rhombohedral Al3 In3 O12 W1 [R3] | TPSS (remark: doubtful: it includes the strain energy of another functional's geometry) | ΔE_mix vs. R-3 Al6WO12 and R-3 In6WO12: 52.60 meV atom⁻¹
tetragonal ordered Si0.5Sn0.25Ge0.25 [P-4m2] | DFT-PBE | Hill-averaged shear modulus G_H: 43.33 GPa | aggregate Young's modulus Y (VRH): 105.6 GPa | ΔE_mix vs. F-43m SiSn and F-43m SiGe: 35.18 meV atom⁻¹ | ν_VRH: 0.218 | v_L (polycrystal): 5.390 km/s | v_t (polycrystal): 3.237 km/s
cubic Al1 N1 [F-43m], (110) face, 20.1 Å film | HSE06@PBE | ionization energy: 6.56 eV [observed: Al1 N1 (P63mc): ionisation energy 9.5 eV (air-exposed epitaxial film, unchanged after sputter and anneal, synchrotron ARUPS)]
Ru2Co4PtGe2Si2 [P3m1] | DFT-PBEsol (remark: doubtful: the cell and its end members may not have kept one structure) | ΔE_mix vs. P3m1 Ru2Co5Ge2Si2 and P3m1 Ru2Pt5Ge2Si2: -28.73 meV atom⁻¹
triclinic ordered GaAlSi0.25Ge0.75O5 [P1] | DFT-PBE | volume: 12.1 A^3/atom
2H-MoTe2 [P63/mmc], sheet, 4 layers | rev-vdW-DF2 | cleaving energy: 0.35 J m⁻²
trigonal Hf1 S2 Se6 Sn3 [P3m1], I_Se (site 3 of 6), 1 in 18 | PBE+D3(BJ) | calculated HOMO-LUMO energy gap ΔE_HL: 0.000 eV
trigonal ordered CdS0.5Se0.5 [P3m1], (11-20) face, 8.4 Å film | DFT-PBEsol | calculated band gap: 1.72 eV
tetragonal Pt4 Ru1 [I4/mmm], (110) face, 7.8 Å film | DFT-PBE | work function Φ: 5.48 eV
monoclinic Pb1 S2 Sn1 [P21/m], free-standing 2D crystal, 1 layer | rev-vdW-DF2 | hole eff. mass (directional harmonic avg.): 0.247 mₑ
tetragonal ordered Ga0.2Al0.8P [I-4], (100) face, 4.4 Å film | DFT-PBE | nearest-neighbor distance averaged over all atoms: 2.309 Å | extent of the slab's atomic coordinates along the surface normal: 3.477 Å | smallest interatomic separation: 2.280 Å
In2Al4P3As3 [Cm], neutral As vacancy (next to 3 Al and 1 In), 36-atom cell, from the pure elements | DFT-PBEsol | defect formation enthalpy ΔH_f: 3.50 eV
tetragonal Cu2 Sb2 Sr1 [P4/nmm] | optB86b-vdW | calculated band gap: 0.00 eV [observed: band gap 0 eV (a metal, no gap)]
corundum-type Ga2O3, (0001) face, 4.5 Å film | DFT (LDA) | ionization energy: 6.49 eV
orthorhombic Cl2 Mg1 [Pna21] | DFT-PBEsol | E_f: -1.81 eV atom⁻¹ [observed: Cl2 Mg1 (R-3m): formation enthalpy -644 kJ/mol, or -2.22 eV/atom (298 K)]
Al5GaN4AsP [P3] | DFT-PBEsol | volume: 13.7 A^3/atom
hexagonal Au1 Na1 Se1 [P63/mmc], (11-20) face, 4.4 Å film | DFT-PBEsol | calculated lowest direct band-gap energy E_dir: 0.483 eV
rhombohedral ordered In0.5Ga0.5S [R3m], free-standing 2D crystal, 2 layers | PBE0@PBE (remark: doubtful) | ionization energy: 6.51 eV
Cd2HgS2Se [P3m1], neutral Hg-on-Se antisite, under +1.6% of biaxial strain in the (0001) plane (on the ordered crystal's own axes), 24-atom cell | DFT-PBE | mean outward relaxation of the nearest neighbours around the defect: 0.154 Å | maximum atomic displacement in the host lattice: 0.418 Å
tetragonal As2 Li2 Mg3 S1 [P4/mmm], Sb_As, 1 in 8 | SevenNet-0 (machine-learned potential) | ΔE_sub: 0.49 eV
monoclinic ordered In0.6Al0.4P0.2As0.8 [Cm] | DFT-PBE | volume: 26.2 A^3/atom
Ta2AgCu3 [P3m1] | DFT-PBEsol | density of electronic states g(E) within roughly 0.4 eV on either side of the Fermi level: 0.561 states/eV per atom
stishovite (SiO2) [P42/mnm], (100) face, 8.5 Å film | HSE06@PBE | calculated lowest direct band-gap energy E_dir: 6.514 eV [observed: bulk SiO2 (P42/mnm): optical gap 8.75 eV (single crystal, 290 K, optical absorption threshold)]
monoclinic Au4 Lu1 Zr1 [C2/m], (100) face, 4.4 Å film | DFT-PBE | E_surf: 1.16 J m⁻²
hcp Ag [P63/mmc], (0001) face, 16.4 Å film | DFT (LDA) (remark: doubtful: it includes the strain energy of another functional's geometry) | E_surf: 1.17 J m⁻² [observed: Ag (Fm-3m): mean surface energy 1.14 J/m² (crystal-vapour)]
Ga5P2N2As [Cm] | PET-MAD-S 1.6 (machine-learned potential) | E_f: -0.37 eV atom⁻¹
fluorite-type CoSi2 [Fm-3m], (111) face, 15.5 Å film | DFT-PBE | density of electronic states g(E) within roughly 0.2 eV on either side of the Fermi level: 0.469 states/eV per atom
VPBr [P3m1] | optB88-vdW | magnetic moment: 0.33 μB per atom
monoclinic S2 Zr1 [P21/c], (001) face, 12.4 Å film | DFT-PBEsol | ionization energy: 5.44 eV [observed: S2 Zr1 (P-3m1): ionisation energy 6.9 eV (single crystal, (001) face, photoemission threshold)]
trigonal S4 Sn1 Ti1 [P-3m1], under -1.2% of biaxial strain in the (0001) plane | r2SCANh | calculated largest energy gap near the Fermi level: 1.042 eV | calculated HOMO-LUMO energy gap ΔE_HL: 1.042 eV
rhombohedral In1 O3 Sc1 [R3c], (11-20) face, 5.4 Å film | SevenNet-l3i5 (machine-learned potential) | E_surf: 1.22 J m⁻²
VO2, (100) film, about 9 Å thick, with S for the outermost O | DFT-PBE | work function Φ: 5.88 eV